Calculated properties

Formula & Space group & Case & experiment & Functional & Remark & Result \\
\hline
monoclinic Bi$_3$InTe$_4$ & Pm, no. 6 & - & - & r2SCAN+rVV10 & - & calculated energy gap 0.00 eV \\
orthorhombic CoNbV & Cmcm, no. 63 & - & - & DFT-r2SCAN & the magnetic order is undecided & maximum local magnetic moment 0.48 μB; magnetic polarization J 0.00 T; magnitude of the spin polarisation of the Fermi-level density of states 0.00 %; energy of the lowest non-ferromagnetic order relative to the ferromagnetic state -1 meV per magnetic atom \\
trigonal CTaW & P3m1, no. 156 & - & - & DFT-r2SCAN & - & modulus of rigidity 173 GPa; Young's modulus 434 GPa \\
tetragonal CsMg$_4$P$_3$ & P4/mmm, no. 123 & - & - & HSEsol, of the electrons alone, at long wavelengths & - & birefringence magnitude 0.208; n 2.441 \\
trigonal As$_2$MgZn$_2$ & P$\bar{3}$m1, no. 164 & - & - & optB86b-vdW & - & ρ$_{calc}$ 5.30 g/cc; ΔE vs. competing phases -24 meV/atom; DOS(E$_F$) 0.02 per eV per atom \\
chalcopyrite BeP$_2$Si & - & - & - & DFT-HSE06 & - & volume per atom 16.6 Å³ per atom \\
Cu3Au-type HfRh$_3$ & - & - & - & DFT-r2SCAN & - & ρ$_{calc}$ 13.47 g/cc; ΔE vs. competing phases -94 meV/atom; atomization energy per atom 6.45 eV per atom; DOS(E$_F$) 0.80 per eV per atom \\
rhombohedral CaSi$_8$Sr$_3$ & R32, no. 155 & (21$\bar{3}$1) surface & - & DFT-r2SCAN & - & surface energy per unit area 0.81 J m⁻² \\
orthorhombic Al$_3$Sc$_7$ & Immm, no. 71 & - & - & DFT-r2SCAN & the magnetic order is undecided & maximum local magnetic moment 0.34 μB; magnetic polarization J 0.16 T; magnitude of the spin polarisation of the Fermi-level density of states 49 %; energy of the lowest non-ferromagnetic order relative to the ferromagnetic state 3 meV per magnetic atom \\
tetragonal GeS$_2$Sc$_4$ & I4/mmm, no. 139 & - & - & phonons alone in PBEsol, at 300 K & - & 300 K mean free path of conduction electrons 6.3 nm \\
Cu3V4O12 & Im-3 & - & - & DFT-r2SCAN & - & E$_{form}$ -1.96 eV per atom \\
tetragonal As$_2$Pd$_7$Y & I4/mmm, no. 139 & - & - & DFT-r2SCAN & - & total magnetic moment per atom 0.00 μB/atom \\
monoclinic Fe$_5$Ge$_2$ & C2/m, no. 12 & (31$\bar{1}$) surface & - & DFT-r2SCAN & - & surface energy per unit area 1.58 J m⁻² \\
tetragonal GeS$_4$Zn$_2$ & I$\bar{4}$2m, no. 121 & - & - & DFT-r2SCAN & - & modulus of rigidity 28 GPa; Young's modulus 69 GPa \\
Mn8Ge & I4/mmm & - & - & DFT-PBEsol & - & volume per atom 11.0 Å³ per atom \\
orthorhombic SiTaTi & Fmmm, no. 69 & - & - & DFT-r2SCAN & - & volume per atom 15.7 Å³ per atom \\
orthorhombic Hf$_2$MgN$_3$ & Pnma, no. 62 & - & - & DFT-r2SCAN & - & volume per atom 11.2 Å³ per atom \\
BeCdSn2P4 & I-4 & - & - & full matrix elements in PBEsol, on HSE06's bands & - & full-matrix-element hole mobility 360 cm²/(V s) \\
Ca2PdGe3 & P6/mmm & - & - & phonons alone in PBEsol, at 300 K & - & 300 K mean free path of conduction electrons 10.3 nm \\
orthorhombic BiGaO$_3$ & Pcca, no. 54 & - & - & AMSET without the carriers' screening of phonons (r2SCAN's bands fitted to HSE06's, with spin-orbit coupling) & - & μ$_p$ at 600 K from AMSET 1 cm²/(V s); maximum p-type power factor at 600 K from AMSET 3.0 μW/(cm K²); thermoelectric power from AMSET for 10¹⁹ holes/cm³ at 600 K 507 μV K⁻¹; ZT_max (p-type, T = 600 K, κ$_{ph}$ assumed) 0.16; AMSET-calculated p-type mobility at 600 K along the axis with the second-highest mobility 1 cm²/(V s); intrinsic hole–polar-phonon scattering rate at 600 K 738.9 per ps \\
monoclinic Ca$_2$InO$_6$Ta & P2$_1$/c, no. 14 & - & - & r2SCAN+rVV10 with the gap of HSE06, with independent particles & - & film extinction coefficient at 633 nm 0.00; real part of the film's complex refractive index at 633 nm 2.02 \\
MgMnZr2O6 & R3 & - & - & DFT-r2SCAN & - & total magnetic moment per atom 0.00 μB/atom \\
Gd3Si2O8Br & Ima2 & - & - & DFT-HSE06 & - & calculated smallest direct gap 5.66 eV \\
Ba3Mo2O9 & C2/c & - & - & DFT-HSE06 & - & optical permittivity ε$_{opt}$ 4.10; lowest optical phonon frequency at Γ 34 1/cm; maximum zone-center phonon frequency with LO-TO splitting 905 1/cm \\
Mg4CdTe5 & P3m1 & - & - & Boltzmann equation in r2SCAN & - & ratio of the largest to the smallest principal lattice thermal conductivity at room temperature calculated with r2SCAN 1.75; lowest directional κ$_L$ at room temperature (r2SCAN) 4.41 W/(m·K); mean fractional phonon linewidth ⟨Γ/ω⟩ at room temperature from r²SCAN 1.1 %; r2SCAN BTE lattice thermal conductivity at room temperature, averaged over x, y and z 6.62 W/(m·K) \\
triclinic Cu$_3$Nb$_2$O$_8$ & P$\bar{1}$, no. 2 & - & - & DFT-r2SCAN & - & noncollinear (NCL) energy gain ΔE vs. the lowest collinear (CL) state 0.0 meV per magnetic atom; frozen-geometry noncollinear (NCL) energy gain 0.0 meV per magnetic atom; energy gain of noncoplanar order over the lowest coplanar or collinear state 0.0 meV per magnetic atom; energy gain of the lowest magnetic state found (collinear or noncollinear) over the trial's own order 0.9 meV per magnetic atom; net magnetisation per magnetic atom with non-collinear spins allowed 0.00 μB; μ₀M (noncollinearity allowed) 0.00 T \\
trigonal Ca$_2$In$_2$S$_4$Se & P$\bar{3}$m1, no. 164 & - & - & r2SCAN+rVV10 & - & bulk modulus B 42 GPa \\
α′-Ag3In & Pm-3m & - & volume 17.79 Å³/atom (diffraction) & DFT-r2SCAN & - & volume per atom 18.4 Å³ per atom \\
triclinic MgO$_{10}$V$_4$ & P$\bar{1}$, no. 2 & - & - & r2SCAN+U & - & E$_{form}$ -2.46 eV per atom \\
Sr2PCl & R-3m & - & - & DFT-HSE06 & - & calculated energy gap 2.16 eV \\
Mg2MoO4 & P4122 & - & - & r2SCAN+U & - & modulus of rigidity 66 GPa; Young's modulus 172 GPa \\
zircon-type scandium vanadate & - & - & density 3600 kg/m³ & r2SCAN+rVV10 & - & ρ$_{calc}$ 3.81 g/cc; ΔE vs. competing phases -81 meV/atom; atomization energy per atom 6.61 eV per atom \\